Computed values

Calculations on zinc blende SZn with PBEsol yield a relative total energy (R3m phase taken as zero) of -1.13 meV/atom. When LiPt3B (P-62m) is measured, the volume is 13.63 Å³/atom (diffraction). With PBEsol, we obtain for LiPt3B in P6/mmm a volume per atom of 14.1 A^3/atom. Calculations on O$_{6}$Pb$_{4}$Pt in R$\bar{3}$c, #167 with PBE yield a volume per atom of 17.1 A^3/atom. Calculations on MoN$_{2}$W in Cc, #9 with PBEsol yield a lattice parameter a of 5.687 Å, a b-axis lattice constant of 9.871 Å, a cell parameter along the c axis of 5.664 Å, a mass density of 12.86 g/cc, a nearest-neighbor distance averaged over all atoms of 2.148 Å and an angle β between the conventional lattice vectors a and c of 90.08 degrees.